HfSSe, ultrathin sheet | HSE03 | theoretical minimum direct band gap: 1.591 eV
α-Si3N4 in P31c, +2% biaxial strain in the (0001) plane, other dimensions held | HSE06@PBE | theoretical minimum direct band gap: 5.819 eV [experiment: unstrained Si3N4 (P31c): optical gap = 5.6 eV (powder, diffuse reflectance edge)]
Ca4HfN4 in P-1, +2% biaxial strain in the (100) plane | PBE0@PBE | theoretical minimum direct band gap: 2.995 eV
Al2N4ScY in Pmm2 | PW91 | theoretical minimum direct band gap: 0.983 eV
rhombohedral barium metatitanate, at 15 GPa | GW (G₀W₀@LDA) | theoretical minimum direct band gap: 3.446 eV [experiment: BaTiO3 (P4mm) at ambient pressure: smallest direct gap = 3.05 eV (298 K, optical absorption)]
ScInN2 in R-3m | HSEsol+SOC | theoretical minimum direct band gap: 3.408 eV
ordered GeS0.25Te0.75 in Pm, +4.5% biaxial strain in the (010) plane | GW (G₀W₀@PBE) (remark: doubtful: the cells may differ in a second way, such as a distortion that only some of them made, so their differences needn't come from the stated change) | theoretical minimum direct band gap: 0.591 eV
dialuminum trisulfide in R-3c, +3% biaxial strain in the (0001) plane | DFT (PBE) | theoretical minimum direct band gap: 2.435 eV [experiment: unstrained Al2S3 (α, P61): band gap = 4.1 eV (300 K)]
beta-quartz germanium(IV) oxide, at 12 GPa | DFT (PBE) | theoretical minimum direct band gap: 3.561 eV [experiment: GeO2 (rutile, P42/mnm) at ambient pressure: band gap = 4.68 eV (10 K, optical absorption)]
ordered SnS1.5Se0.5, ultrathin sheet, +3% uniaxial strain along a shortest lattice vector | HSE06 hybrid DFT | theoretical minimum direct band gap: 1.808 eV
O6SnTi2 in C2 | HSE06+D3(BJ)-ATM | theoretical minimum direct band gap: 5.404 eV
AgLiS2Zn in I-4m2 | DFT (PBEsol) | theoretical minimum direct band gap: 0.806 eV
aluminium antimonide in F-43m | DFT-LDA | theoretical minimum direct band gap: 1.556 eV [experiment: smallest direct gap = 2.22 eV]
Pb2S3Zn in P-3m1 | HSE06 hybrid DFT | theoretical minimum direct band gap: 1.049 eV
zinc(II) chloride in P-3m1 | DFT-LDA | theoretical minimum direct band gap: 4.330 eV
GeSi5N8 in I-4, +2% biaxial strain in the (110) plane | r2SCAN meta-GGA | theoretical minimum direct band gap: 4.065 eV
ordered Ge0.25Si0.75O2 in P2/m, -1% biaxial strain in the (010) plane | HSE03 | theoretical minimum direct band gap: 5.823 eV
MgO3Sn2, ultrathin sheet | DFT-LDA | theoretical minimum direct band gap: 2.143 eV
In2GaAlO6 in R3, +3% biaxial strain in the (11-20) plane, other dimensions held | DFT (PBEsol) | theoretical minimum direct band gap: 1.756 eV
LaO6Y3 in R3 | rSCAN | theoretical minimum direct band gap: 5.007 eV
H2MoO6Si in R-3 | GW (G₀W₀@PBE) | theoretical minimum direct band gap: 2.514 eV
S4SnZr in P3m1 | r2SCAN meta-GGA | theoretical minimum direct band gap: 1.979 eV
fluorite cadmium difluoride in Fm-3m | WC | theoretical minimum direct band gap: 3.330 eV [experiment: smallest direct gap = 8.7 eV]
rock-salt KCl in Fm-3m | HSE06@PBE | theoretical minimum direct band gap: 6.545 eV [experiment: band gap = 8.5 eV (rock-salt, approximate)]
Mg2SSe in P-4m2, +1.6% uniaxial strain along [001], other dimensions held | GW (G₀W₀@PBE) | theoretical minimum direct band gap: 4.186 eV
hafnium(IV) selenide, ultrathin sheet, on the lattice of HfS2 | DFT (PBEsol) | theoretical minimum direct band gap: 1.328 eV
ordered Sc0.75In0.25N in C2/m, at 6 GPa | DFT (PBE) | theoretical minimum direct band gap: 1.431 eV
Ba2LaO6V in I4/m | DFT (PBE) | theoretical minimum direct band gap: 1.740 eV
ordered Al0.5In0.5GaO3 in P-3m1, -1.5% biaxial strain in the (10-10) plane | HSE06@PBE | theoretical minimum direct band gap: 3.690 eV
ScAlO3 in Cm, -2.4% uniaxial strain along [100] | HSE06 hybrid DFT | theoretical minimum direct band gap: 5.017 eV
thortveitite-type indium digermanate, at 12 GPa | HSE06@PBE | theoretical minimum direct band gap: 4.029 eV [experiment: In2Ge2O7 (C2/m) at ambient pressure: band gap = 4.43 eV]
Mg2SSe2Zn in Cmc21 | DFT (PBEsol) | theoretical minimum direct band gap: 2.368 eV